{"compound": "anatase titanium dioxide", "method": "PET-OMat, harmonic, on a structure that the potential relaxed and DFT didn't", "remark": "without LO-TO splitting", "highest Γ-point phonon frequency [cm⁻¹]": 605, "observed": "highest zone-centre phonon = 639 cm⁻¹ (anatase, powder, Raman)"}
{"compound": "orthorhombic yttrium orthoferrite", "method": "revPBE+D3", "remark": "without LO-TO splitting", "highest Γ-point phonon frequency [cm⁻¹]": 563}
{"compound": "wulfenite (lead molybdate)", "space_group": "I41/a", "method": "PET-OMat, harmonic, on a structure that the potential relaxed and DFT didn't", "remark": "without LO-TO splitting", "highest Γ-point phonon frequency [cm⁻¹]": 805, "observed": "highest zone-centre phonon = 866 cm⁻¹ (powder, Raman)"}
{"compound": "barium manganite", "space_group": "P63mc", "method": "rev-vdW-DF2", "remark": "without LO-TO splitting", "highest Γ-point phonon frequency [cm⁻¹]": 652, "observed": "highest zone-centre phonon = 660 cm⁻¹ (single crystal, 295 K, Raman)"}
{"compound": "sulvanite Cu3VS4", "space_group": "P-43m", "method": "AM05", "remark": "without LO-TO splitting", "highest Γ-point phonon frequency [cm⁻¹]": 453}
{"compound": "sylvanite (AgAuTe4)", "method": "B3LYP", "remark": "without LO-TO splitting", "highest Γ-point phonon frequency [cm⁻¹]": 172, "observed": "highest zone-centre phonon = 158 cm⁻¹ (300 K, polarized Raman)"}
{"compound": "B1 barium selenide", "method": "optB86b-vdW", "remark": "without LO-TO splitting", "highest Γ-point phonon frequency [cm⁻¹]": 109, "observed": "highest zone-centre phonon = 100 cm⁻¹ (infrared reflection TO mode)"}
{"compound": "portlandite slaked lime", "method": "rVV10", "remark": "without LO-TO splitting", "highest Γ-point phonon frequency [cm⁻¹]": 3613, "observed": "highest zone-centre phonon = 3640 cm⁻¹ (portlandite, powder, FTIR transmittance in KBr pellet)"}
{"compound": "Ti3GeC2 MAX phase", "method": "r2SCAN", "remark": "without LO-TO splitting", "highest Γ-point phonon frequency [cm⁻¹]": 676, "observed": "highest zone-centre phonon = 664 cm⁻¹ (highest Raman-active mode, A1g, Raman spectroscopy)"}
{"compound": "CsCl-type cesium bromide", "method": "r2SCAN+D3", "remark": "without LO-TO splitting", "highest Γ-point phonon frequency [cm⁻¹]": 74, "observed": "highest zone-centre phonon = 76.39 cm⁻¹ (measured phonon dispersion)"}
{"compound": "rocksalt potassium bromide", "space_group": "Fm-3m", "method": "PET-MAD, harmonic, on a structure that the potential relaxed and DFT didn't", "remark": "without LO-TO splitting", "highest Γ-point phonon frequency [cm⁻¹]": 115, "observed": "KBr (Fm-3m): highest zone-centre phonon = 115 cm⁻¹ (film, far-infrared transmission)"}
{"compound": "spinel zinc cobaltite", "method": "RPBE", "remark": "without LO-TO splitting", "highest Γ-point phonon frequency [cm⁻¹]": 654, "observed": "ZnCo2O4 (Fd-3m): highest zone-centre phonon = 717.8 cm⁻¹ (film, resonance Raman)"}
{"compound": "beta-potassium sulphate", "method": "r2SCAN+D3", "remark": "without LO-TO splitting", "highest Γ-point phonon frequency [cm⁻¹]": 1171, "observed": "highest zone-centre phonon = 1146 cm⁻¹ (powder, Raman)"}
{"compound": "titanium aluminum carbide 312", "space_group": "P63/mmc", "method": "HSE06+D3", "remark": "without LO-TO splitting", "highest Γ-point phonon frequency [cm⁻¹]": 722, "observed": "highest zone-centre phonon = 663 cm⁻¹ (by Raman scattering)"}
{"compound": "cubic strontium fluoride", "space_group": "Fm-3m", "method": "BLYP", "remark": "without LO-TO splitting", "highest Γ-point phonon frequency [cm⁻¹]": 267, "observed": "highest zone-centre phonon = 383 cm⁻¹ (fluorite, 300 K)"}
{"compound": "scheelite-type strontium molybdate", "space_group": "I41/a", "method": "revPBE", "remark": "without LO-TO splitting", "highest Γ-point phonon frequency [cm⁻¹]": 864, "observed": "highest zone-centre phonon = 886 cm⁻¹ (powder, FT-Raman)"}